Calculated properties

| formula | space group | lab value | method | volume per atom [Å^3/atom] |
|---|---|---|---|---|
| Hf1 Mn2 | P63/mmc | volume 14.79 Å³/atom (diffraction) | GGA-PBEsol | 13.5 |